[r2SCAN+rVV10] NbCuTl2S4 (No. 70): shortest Nb–S distance = 2.28 angstrom, shortest Cu–S distance = 2.32 angstrom, shortest Tl–S distance = 3.31 angstrom
[DFT (r2SCAN)] CuPt2Pd2 (No. 71): formation energy per atom = -0.1 eV atom⁻¹
[DFT (r2SCAN)] Al3Ga4AuCa2 (No. 115): position of the reflectivity dip = 620 nm, reflectivity at the dip = 55 %
[DFT (r2SCAN)] ZnRhY2 (No. 38): ratio of absorption cross-section to particle volume for a small sphere suspended in water at wavelengths of 400 to 700 nm = 20 μm²/μm³, ratio of absorption cross-section to particle volume for a small sphere suspended in water at wavelengths of 700 to 1350 nm = 5.2 μm²/μm³
[DFT (r2SCAN)] V3Ni4Si4 (Immm): formation energy per atom = -0.5 eV atom⁻¹
[DFT (r2SCAN)] Ir2Th (No. 227) (remark: metallic, and in good metals electrons carry most of the heat): Pugh's ratio B/G = 2.73, longitudinal sound velocity vL = 4.22 km/s, transverse acoustic velocity = 2.09 km/s, average elastic wave velocity vm = 2.35 km/s, Debye temperature (ΘD) = 263 K, minimum lattice thermal conductivity = 0.66 W/(m K) [observed: Debye temperature = 230 K (calorimetric, T³ term of the low-temperature heat capacity)]
[DFT (r2SCAN)] D03 NiFe3: CIELAB lightness = 83, CIELAB a* = -5, colour coordinate b* = 5, colour coordinate C* (CIELAB) = 7
[DFT (r2SCAN)] Cr2Na3SbS6 (No. 12): Cr spin moment magnitude (with SOC) = 2.82 μB, total spin magnetic moment with spin-orbit coupling = 6.00 μB per formula unit
[r2SCAN+rVV10] RbBBr4 (No. 63): effective mass of electrons = 0.77 m_e
[DFT (r2SCAN)] CuErGe (No. 186): shortest Cu–Ge distance = 2.47 angstrom, shortest Er–Cu distance = 2.86 angstrom
[DFT (r2SCAN)] Rh4La3SrO12 (No. 6): bulk modulus = 188 GPa
[r2SCAN+rVV10] CrPSe4 (No. 12): net magnetic moment μ = 0.0 μB per atom
[DFT (r2SCAN)] ReLi2O3 (No. 167): electron mass m* in the basal (ab) plane = 1.2 m_e, c-axis electron effective mass = 0.75 m_e
[r2SCAN+rVV10 shifted to the HSE06 gap] C8H10N2OS (No. 2): 589 nm refractive index for polarization 45° off the c-axis = 1.62, refractive index at 589 nm in a direction 39° from the b axis = 1.85, 589 nm refractive index for polarization 49° off the c-axis = 2.07
[DFT (r2SCAN)] La4W3N10 (I4/mmm): shortest W–N distance = 2.00 angstrom, shortest La–N distance = 2.49 angstrom
[DFT (r2SCAN)] Ga6Pt3La (No. 11): La 5d contribution to N(EF) in states per eV per La atom = 0.53, La 4f contribution to N(EF) in states per eV per La atom = 0.091, Pt 5d contribution to N(EF) in states per eV per Pt atom = 0.19, Ga 4s contribution to N(EF) in states per eV per Ga atom = 0.034, Ga 4p contribution to N(EF) in states per eV per Ga atom = 0.26